Computed values

C40 WSi2; r2SCAN meta-GGA; polycrystalline shear modulus in the Voigt-Reuss-Hill approximation: 165.4 GPa; VRH Young's modulus: 402.8 GPa; elastic stiffness constant C11: 465.5 GPa; elastic stiffness constant C12: 82.20 GPa; elastic stiffness constant C13: 150.0 GPa; elastic stiffness constant C33: 446.9 GPa; vs expt.: WSi2 (I4/mmm): shear modulus = 204 GPa, Young's modulus = 468 GPa
bcc Fe; PET-OMat-S (machine-learned potential); polycrystalline shear modulus in the Voigt-Reuss-Hill approximation: 81.41 GPa; VRH Young's modulus: 199.9 GPa; elastic stiffness constant C11: 203.6 GPa; elastic stiffness constant C12: 81.94 GPa; elastic stiffness constant C44: 98.91 GPa; ν (Hill average): 0.228; vs expt.: shear modulus = 81.6 GPa (bcc), Young's modulus = 210 GPa (99% Fe), C11 = 237 GPa (α, bcc, single crystal, 298 K), C12 = 135.4 GPa (single crystal, 300 K), C44 = 117 GPa (bcc), Poisson's ratio = 0.28 (α, 293 K)